Formula; Symmetry; Theory; Remark; Cell volume per atom [Å^3/atom]; experiment
TbScGe; I4/mmm; PBEsol; -; 22.5; -
La3BiS2; P-3m1; PBEsol; -; 27.7; -
CaMg6Zn6; P6/mmm; PET-OMAD-S (machine-learned potential); -; 18.4; -
RuNi2Cu2; R-3m; MACE-MPA-0 (machine-learned potential); -; 12.1; -
Ti2ZnGe3; Amm2; r²SCAN; -; 15.7; -
In3Se4; R-3m; LDA; -; 24.2; -
BaSnNb2O8; C2/m; HSE06; -; 17.7; -
AsSBr; P21/m; PET-OMAD-S+D3(BJ) (machine-learned potential); -; 23.0; -
Ba2Pb6Se5S3; I4/mmm; SevenNet-0 (machine-learned potential); -; 30.8; -
Co7Ni; Fm-3m; MEAM (force field); -; 11.0; -
GaAl4As4Sb; C2; GFN1-xTB (tight binding); -; 22.9; -
V3S4; C2/m; PBEsol; not the ground state; 14.7; volume 15.62 Å³/atom (diffraction)